Computed values

HSE06 predicts that Al5Ag3 in P-6m2 has a formation energy from the elements of 0.00 eV atom⁻¹. r²SCAN predicts that Rh3NbTi2 in P4/mmm has a V/N of 15.0 Å^3/atom. r²SCAN gives mercury(II) molybdate in C2/c (ε_biax = -1.2% in the (100) plane) a lattice constant b of 6.062 Å, a cell parameter along the c axis of 5.077 Å, a volumetric mass density of 7.354 g/cm^3, an average nearest-neighbor distance of 1.845 Å, a minimum first-shell distance around Mo of 1.723 Å and a maximum distance from Mo to its first-shell neighbors of 1.931 Å. As measured, HgMoO4 (C2/c) has a = 11.282, b = 6.055, c = 5.154 Å (structure determination, on the paper's own axes). DD-r2SCANH predicts that Zn2HgCdSe4 in P3m1 (pressurized to 4 GPa) has a computed minimum direct band gap of 1.480 eV. PET-OMat-S+D3(BJ) (machine-learned potential) predicts that VMgBr4 in P2/m has a highest zone-center phonon frequency of the computed cell of 282.0 cm^-1. PET-OMAD-S (machine-learned potential) gives PtW in Pmma a bulk modulus of 307 GPa. WC predicts that BaSrAl4 in Imm2 has a computed energy gap of 0.00 eV. TPSSh predicts that Mg2Zn3Se4Te in Imm2 (at 6 GPa) has a computed energy gap of 2.40 eV. vdW-DF2 gives PtIrFeV in Pmmm (remark: doubtful; without LO-TO splitting) a top zone-centre optical mode of 188 cm^-1. PBEsol predicts that SrHgIn2Ge in I4mm (remark: doubtful) has a DOS near E_F (about ±0.2 eV) of 0.316 states/eV per atom. r²SCAN gives AgHfPO5 in C2/c a bulk modulus of 102 GPa. PBEsol+D3(BJ) predicts that Ba3S2Te in P-3m1 has an elastic stiffness coefficient c13 of 34.64 GPa, an elastic stiffness coefficient c33 of 64.28 GPa, an elastic stiffness coefficient c44 of 37.76 GPa, a ν_H of 0.267, a v_L (polycrystal) of 3.957 km/s and a transverse acoustic velocity v_T in polycrystalline form of 2.232 km/s. PBEsol gives CuNiCo in P3m1 a v_L (polycrystal) of 5.953 km/s, a transverse acoustic velocity v_T in polycrystalline form of 3.146 km/s and a Debye temperature (elastic) of 475.4 K. SOGGA predicts that InPt2Hf in P4/mmm (remark: without LO-TO splitting) has a top zone-centre optical mode of 173 cm^-1. PBEsol predicts that ordered MgS0.25Se0.75 in Cm has a V/N of 25.2 Å^3/atom. r2SCAN+D3(BJ) gives magnesium indium selenide in I-42m (remark: doubtful: it includes the strain energy of another functional's geometry) a formation energy from the elements of -0.92 eV atom⁻¹. r²SCAN predicts that ordered Ba0.25Ca0.75O in P4/mmm has a lowest zone-center optical phonon frequency (negative if imaginary) of -203.6 cm^-1. r²SCAN gives magnesium metagermanate ilmenite (under uniaxial strain of -3% in the [0001] direction) a V/N of 9.5 Å^3/atom. Measurements on unstrained MgGeO3 (R-3) find a volume of 9.67 Å³/atom (diffraction). PBEsol gives InKO2 in P-3m1 a conduction-band effective mass of 0.30 m_0. r²SCAN gives rutile TiO2 in P42/mnm (remark: without LO-TO splitting) a top zone-centre optical mode of 812 cm^-1. As measured, TiO2 (P42/mnm) has a highest zone-centre phonon of 826 cm⁻¹ (rutile, single crystal, B2g mode). PBEsol gives PdNaO6Br in P312 a Voigt–Reuss–Hill shear modulus of 34.21 GPa, a Young's modulus E in the Hill approximation of 87.15 GPa, an elastic stiffness coefficient c11 of 214.4 GPa, an elastic stiffness coefficient c12 of 93.30 GPa and an elastic stiffness coefficient c13 of 22.28 GPa. MACE-MPA-0 (machine-learned potential) gives Pb2AcNaSe2S2 in Imm2 a formation energy from the elements of -1.18 eV atom⁻¹. PBEsol gives ZrHf3Ge4Sb4 in I4mm (pressurized to 4 GPa) a V/N of 19.6 Å^3/atom. SevenNet-l3i5 (machine-learned potential) predicts that Al4PtLaGe2 in R-3m has an elastic stiffness coefficient c44 of 28.17 GPa, a ν_H of 0.365, a v_L (polycrystal) of 4.620 km/s, a transverse acoustic velocity v_T in polycrystalline form of 2.128 km/s and a Debye temperature (elastic) of 259.6 K.